| formula | space group | system | theory | result | experimental value |
|---|---|---|---|---|---|
| Rb2BaSnTe4 | P21/c | - | r²SCANh | magnetization M 0.00 μ_B/atom | - |
| Ca2OBr2 | Pnma | (001) surface | r2SCAN meta-GGA | E$_{surf}$ 0.22 J/m2 | - |
| AuCuDy | I4mm | - | phonons alone in PBEsol, at 300 K | electron λ$_{mfp}$(300 K) 11.0 nm | - |
| (1 1 2) AsGa$_{2}$Ge$_{2}$ surface | I4$_{1}$/amd | - | r2SCAN meta-GGA | E$_{surf}$ 0.82 J/m2 | - |
| TiNi | Fd-3m | no spin | r2SCAN meta-GGA | calculated band gap E$_{g}$ 0.00 eV | TiNi (austenite, Pm-3m): band gap = 0 eV (metallic, no gap) |
| CaH$_{2}$ | Fm-3m | - | HSE06+D3 | formation energy from the elements -0.66 eV/atom | CaH2 (orthorhombic, Pnma): formation enthalpy = -0.643 eV/atom |
| Ni$_{2}$P$_{2}$Th | I4/mmm | - | r2SCAN meta-GGA | crystallographic density D$_{x}$ 8.85 g/cm^3; cohesive energy (E$_{coh}$) 5.45 eV/atom; density of states at the Fermi energy 0.554 per eV per atom | - |
| (10-14) NZr$_{2}$ surface | R-3m | - | r²SCAN+rVV10 | E$_{surf}$ 1.82 J/m2 | - |
| Hf2TaRe3 | P4332 | - | r²SCAN, intrinsic part, bands filled at 300 K | intrinsic spin Hall conductivity calculated with r²SCAN -606 ħ/e S/cm; collinear spin Hall conductivity from r2SCAN with spins parallel to the spin current 0 ħ/e S/cm | - |
| La2S3 | Pnma | - | TASK | calculated energy difference ΔE$_{g}$ between the smallest direct and fundamental band gaps in TASK 0.00 eV | - |
| Be$_{2}$S$_{4}$Si | Pmn2$_{1}$ | - | r2SCAN meta-GGA | magnetization M 0.00 μ_B/atom | - |
| Ba$_{3}$Nb$_{3}$O$_{15}$W$_{2}$ | P4/m | - | optB86b-vdW | crystallographic density D$_{x}$ 6.86 g/cm^3; E$_{hull}$ (compound itself excluded from the hull) 26 meV/atom; density of states at the Fermi energy 0.15 per eV per atom | - |
| ordered IrSb$_{1.5}$As$_{1.5}$ | R-3 | temperature: 300, grain: 50 | Boltzmann equation in PET-MAD, on a structure that the potential relaxed and DFT didn't | κ$_{l}$,avg (grain size 50 nm, 300 K, MLIP-BTE) 3.86 W/mK | - |
| low-temperature monoclinic BaBiO$_{3}$ | P2$_{1}$/c | temperature: 300 | r2SCAN meta-GGA | κ$_{L}$ along the highest-κ direction at 300 K (r2SCAN, BTE) 1.22 W/mK; isotopically pure average lattice thermal conductivity at 300 K (r2SCAN, BTE) 1.12 W/mK; r2SCAN BTE 4ph share of heat-carrying phonon scattering at T = 300 K 20.6 %; MFP below which phonons contribute 50% of κ$_{lat}$ at 300 K (r²SCAN, BTE) 1.0 nm; lattice thermal conductivity κ$_{a}$ at 300 K from r2SCAN BTE calculations 1.22 W/mK; b-axis lattice thermal conductivity at 300 K from the Boltzmann transport equation with r2SCAN 1.13 W/mK | BaBiO3 (C2/m): thermal conductivity = 1.8 W/(m K) (single crystal, 300 K, 3-omega method) |
| AlHf$_{7}$N$_{8}$ | P3m1 | compare: mixture | PBEsol against the same mixture relaxed again | E(compound) − E(competing-phase mixture) in PBEsol 100 meV/atom | - |
| O$_{12}$Pb$_{6}$Te | R3 | - | r2SCAN meta-GGA | formation energy from the elements -1.08 eV/atom | - |
| Ge$_{5}$Mg$_{2}$N$_{8}$ | P2$_{1}$/m | - | r2SCAN meta-GGA | formation energy from the elements -0.38 eV/atom | - |
| BaK$_{2}$S$_{3}$SeSn | Cc | - | r2SCAN meta-GGA | formation energy from the elements -1.43 eV/atom | - |
| La2PdO4 | Cmce | - | r2SCAN meta-GGA | crystallographic density D$_{x}$ 7.05 g/cm^3; cohesive energy (E$_{coh}$) 6.17 eV/atom | La2PdO4 (I4/mmm): density = 7.177 g/cm³ (powder, X-ray) |
| CN$_{2}$Na$_{7}$ | C2/m | - | r²SCAN, from the Fermi surface | average unscreened plasma frequency 3.88 eV | - |
| Ag2BaGeTe4 | I222, no. 23 | - | Boltzmann transport at a constant relaxation time (r²SCAN's bands fitted to HSE06's, with spin-orbit coupling) | S (n-type, 10²⁰ cm⁻³, 300 K, constant τ) -79 uV/K; hole m*$_{cond}$ at p = 10²⁰ cm⁻³ and 300 K 0.40 m_0; thermopower at 300 K for hole doping of 10²⁰ cm⁻³ within the constant scattering time approximation 69 uV/K; n-type PF_best/PF_worst at 300 K and the optimal doping for the best axis 1.7; peak σS² along the most favourable axis relative to σS² along the least favourable axis at equal p-type doping (300 K) 5.2; complexity factor (n-type, 10²⁰ carriers/cm³, 300 K) 1.7 | - |
| AlF$_{3}$ | Im-3 | temperature: 300, grain: 20 | r2SCAN meta-GGA | c-axis phonon thermal conductivity κ$_{ph}$ at T = 300 K (Boltzmann transport equation, r²SCAN meta-GGA) 15.19 W/mK | AlF3 (phase not stated): thermal conductivity = 0.31 W/(m K) (cross-plane, 0.194-0.544 um film on sapphire) |
| AcInZn | P6$_{3}$mc | spin-orbit: if heavy | the Boltzmann equation for a metal (r²SCAN, scaled by Ziman's formula, with PBEsol's spin-orbit correction) | phonon-limited resistivity at 77 K from the Ziman formula (r2SCAN, including any spin-orbit correction) 10.91 micro-ohm cm | - |
| As$_{3}$Hf$_{2}$KTe$_{6}$Zr$_{4}$ | C2/m | - | r2SCAN meta-GGA | crystallographic density D$_{x}$ 6.00 g/cm^3; E$_{hull}$ (compound itself excluded from the hull) -22 meV/atom; cohesive energy (E$_{coh}$) 4.87 eV/atom; density of states at the Fermi energy 0.38 per eV per atom | - |